First-principles data

formula, symmetry, case, functional, result, measured
trigonal Ga4Al2P3As3, P3m1, "neutral P-on-As antisite defect (P_As) (site 3 of 3), supercell size: 36 atoms", r2SCAN, theoretical max. energy gap near EF 1.319 eV; theoretical highest occupied to lowest unoccupied eigenvalue gap 1.319 eV, -
gamma-indium monoselenide, R3m, "neutral Se-site vacancy (V_Se) (site 2 of 2), supercell size: 28 atoms", LDA, theoretical max. energy gap near EF 0.549 eV; theoretical highest occupied to lowest unoccupied eigenvalue gap 0.549 eV, "undoped InSe (R3m): band gap 1.35 eV (at an unstated temperature, from exciton peaks in transmission)"
tetragonal MoWO6, P4mm, "Nb incorporated on the Mo sublattice (Nb_Mo), 1-in-4 replacement", LAK, theoretical max. energy gap near EF 0.941 eV; theoretical highest occupied to lowest unoccupied eigenvalue gap 0.000 eV, -
B1 lead telluride, -, -, HSE06, theoretical max. energy gap near EF 1.062 eV; theoretical highest occupied to lowest unoccupied eigenvalue gap 1.062 eV, band gap 0.3 eV (rock-salt)
cubic STO, Pm-3m, -, LDA, theoretical max. energy gap near EF 1.691 eV; theoretical highest occupied to lowest unoccupied eigenvalue gap 1.691 eV, band gap 3.2 eV (298 K)
rhombohedral LuGa2AlO6, R3, "Mg incorporated on the Al sublattice (Mg_Al), 1-in-4 replacement", PBE+D3(BJ), theoretical max. energy gap near EF 3.405 eV; theoretical highest occupied to lowest unoccupied eigenvalue gap 0.000 eV, -
alpha-Bi2SeO5, -, -, HSE06@PBE, theoretical max. energy gap near EF 3.903 eV; theoretical highest occupied to lowest unoccupied eigenvalue gap 3.903 eV, -
monoclinic SnGeSiN4, Pm, "Al incorporated on the Sn sublattice (Al_Sn) (site 1 of 2), 1-in-4 replacement", HSEsol, theoretical max. energy gap near EF 2.339 eV; theoretical highest occupied to lowest unoccupied eigenvalue gap 0.000 eV; largest atomic spin magnetic moment 0.206 μB, -